Calculated properties

Compound  Symmetry  Case  Theory  Volume [Å³/atom]  experiment
MoNbS<sub>4</sub>  Pm  -  optB88-vdW  19  -
columbite-type tin dioxide  -  -  PBEsol  12  SnO2 (P42/mnm): volume 11.97 Å³/atom (diffraction)
Al<sub>2</sub>ScYN<sub>4</sub>  R-3m  -  LDA  10  -
ilmenite-type MgSnO3  R-3  -  PBE  12  -
CaCu5-type lanthanum pentanickel  -  -  SevenNet-l3i5 (machine-learned potential)  14  volume 14.46 Å³/atom (diffraction)
ScInO<sub>3</sub>  C2/m  at 10 GPa  SevenNet-0 (machine-learned potential)  12  -
silver  -  -  r2SCAN  17  volume 17.05 Å³/atom (293 K, diffraction)
Mo<sub>3</sub>ZnLa<sub>2</sub>O<sub>10</sub>  I-4m2  -  PBE  13  -
NiPtFeMn  Pmmm  +1.2% biaxial strain in the (001) plane  PET-OMat-S (machine-learned potential)  12  -
AlIn<sub>3</sub>Sc<sub>2</sub>N<sub>6</sub>  Pm  -  r2SCAN  12  -
titanium orthosilicate  F-43m  -  PBEsol+U  21  -
SnMoSe3Te  P3m1  -  optB88-vdW  26  -
BaCaHf2O6  Fm-3m  -  MACE-MPA-0 (machine-learned potential)  14  -
Nb<sub>2</sub>TaC<sub>3</sub>  P-3m1  -  PBE  11  -
ordered Cd<sub>0.4</sub>Zn<sub>0.6</sub>O  R3m  -  PBEsol  13  -
ordered Sn<sub>0.2</sub>Si<sub>0.8</sub>C  Imm2  -4.5% biaxial strain in the (001) plane  GFN1-xTB (tight binding)  11  -